Computed values

We ran DD-RSH-CAM with spin-orbit coupling on BaCu2GeSe4 [#152] and found that its calculated band-gap energy is 2.06 eV. Experiment gives it a band gap of 1.88 eV (powder).

We ran r2SCAN on CeRuC2 [#38] and found that its calculated band-gap energy is 0.00 eV.

When BiGaTeO6 [P312] is calculated with Boltzmann equation in r²SCAN, the wave-like tunneling fraction of the lattice thermal conductivity at 300 K from the Boltzmann transport equation with r2SCAN is 4.45 %, the highest-to-lowest directional ratio of lattice thermal conductivity κ_l at 300 K obtained by solving the BTE with r2SCAN force constants is 1.28, the lattice thermal conductivity along the least conductive direction at 300 K (BTE, r2SCAN) is 4.72 W/mK, the mean ratio of phonon line width to phonon frequency at 300 K (DFT-BTE, r2SCAN) is 1.64 % and the average κ_L (r2SCAN, 300 K) is 5.6 W/mK.

We ran r²SCAN+rVV10 on CaBi2 [#63] and found that its ω_p,mid/ω_p,max (principal values) is 0.95, its flat-surface solar absorptance is 35 %, its daylight transmittance at a film thickness of 10 nm is 26 %, its localised surface plasmon Q factor (−ε_1/ε_2) for 1550 nm light is 0.58, its reflectance (1550 nm) is 77 % and its polarization-dependent reflectance difference (1550 nm) is 26 points.

When CdSe [#154] (temperature: 600, bands: hse06, doping: 21) is calculated with Boltzmann transport at a constant relaxation time (r²SCAN's bands fitted to HSE06's, with spin-orbit coupling), the power factor S²σ at optimal hole doping at 600 K for a relaxation time of 10 fs is 24.1 μW/(cm K²), the maximum p-type power factor along the best axis at 600 K (τ = 10 fs) is 46.1 μW/(cm K²) and the p-type PF_best/PF_worst at 600 K and the optimal doping for the best axis is 3.4.

When a (1 0 0)-oriented Ca2AlO4 surface [#139] is calculated with r2SCAN, the γ_surf is 1.05 J/m².

We ran r2SCAN on InGa2AlO6 [#8] and found that its incompressibility is 168 GPa.

We ran r2SCAN on a (1 1 0)-oriented RbMgBO3 surface [#198] and found that its γ_surf is 0.69 J/m².

When Pb2MgO5 [Cmcm] is calculated with r2SCAN, the enthalpy of formation is -1.43 eV atom⁻¹.

We ran the bands' velocities (r²SCAN, with PBEsol's spin-orbit correction) on Hf3Ru2 [#139] (spin-orbit: if heavy) and found that its bare plasma frequency from the r2SCAN functional, after any correction for spin-orbit effects is 3.54 eV.

When Ag2V2O7 [#15] (gap: HSE06, wavelength: 327, period: 90, width: 27, height: 134) is calculated with r²SCAN+U with the gap of HSE06, with independent particles, the refractive index n of the film at 327 nm is 2.26 and the film k at 327 nm is 0.33.

We ran r2SCAN on a (0 1 1)-oriented AgZn3InS5 surface [#1] and found that its γ_surf is 0.43 J/m².

We ran r2SCAN on a (5 1 1)-oriented Y4PtAl surface [#216] and found that its γ_surf is 1.23 J/m².

When Sm6Ge3Se14 [P3] is calculated with HSE06 (remark: 4f levels left out), the calculated E_g (direct) is 1.87 eV.

We ran r2SCAN on SrAg2SiS4 [#121] and found that its volumetric mass density is 4.35 g cm⁻³ and its cohesive energy per atom is 4.02 eV atom⁻¹. In experiments on it, the density is 4.379 g/cm³ (tetragonal, X-ray density).

We ran r2SCAN on YPt2Zn4 [P42/mnm] and found that its rms electron velocity at the Fermi level is 7.03 10⁵ m/s, its ω_p,a is 4.60 eV, its plasma frequency for light polarized along b is 4.60 eV and its c-axis plasma frequency is 5.91 eV.

We ran derived from AMSET without the carriers' screening of phonons (r²SCAN's bands fitted to HSE06's, with spin-orbit coupling), and from the phonons' Boltzmann equation (r²SCAN) on Mg2InSbN4 [#7] (temperature: 900, bands: hse06, carriers: electrons, doping: 19) and found that its peak n-type ZT at 900 K with the lattice thermal conductivity scaled from 300 K is 0.0359.

We ran r²SCAN+DMFT at 600 K with J = 0.1 eV, paramagnetic, with an assumed rate for phonons on Ba2YReO6 [#225] (j: 0.1, double counting: following, bands: r2scan, kelvin: 600) and found that its paramagnetic-state electrical resistivity at 600 K from dynamical mean-field theory is 461 μΩ-cm.

We ran HSE06 on FeGa3 [P42/mnm] and found that its κ_L along the highest-κ_L direction (BTE, HSE06, 300 K) is 6.52 W/mK.

We ran r²SCAN+rVV10 on CdIn2GeN4 [Pmn21] and found that its rigidity modulus is 63 GPa and its elastic modulus is 167 GPa.

When a (2 0 3)-oriented Ga5SnSb3Te surface [#1] is calculated with r²SCAN+rVV10, the γ_surf is 0.67 J/m².

When Sr3Mg2Sb4 [#12] is calculated with r²SCAN+rVV10, the enthalpy of formation is -1.01 eV atom⁻¹.

We ran HSE06, without spin-orbit coupling on MgZnS2 [P-4m2] and found that its calculated photodiode E_g is 3.85 eV.

We ran Meep, on r²SCAN with the gap of HSE06 on K6Ti2O7 [P21/c] and found that its efficiency η of a metalens zone (λ = 532 nm) is 13 %.

When Ga2S3 [#167] is calculated with r2SCAN, the rigidity modulus is 33 GPa and the elastic modulus is 88 GPa.

When TiVC2 [#166] is calculated with r2SCAN, the cell volume per atom is 9.5 A^3/atom.

When a (1 0 0)-oriented CaAgGa6 surface [#123] is calculated with r2SCAN, the γ_surf is 0.71 J/m².

We ran G0W0 with spin-orbit coupling on alpha-SrAl2O4 and found that its calculated band-gap energy is 7.33 eV. As measured, SrAl2O4 (P21) has an optical gap of 6.5 eV (onset of fundamental absorption in VUV spectra).

When the (100) surface of CaPtCd [Pnma] is calculated with r2SCAN, the γ_surf is 0.96 J/m².

When Co3Ni [#221] is calculated with r2SCAN, the cell volume per atom is 10.7 A^3/atom.

When Rb2AlF5 [#123] is calculated with r2SCAN, the rigidity modulus is 18 GPa and the elastic modulus is 45 GPa.

When Ca2Sb2O7 [Imma] is calculated with r²SCAN+U, the cell volume per atom is 12.7 A^3/atom. In the lab, Ca2Sb2O7 (Fd-3m) shows a volume of 12.27 Å³/atom (diffraction).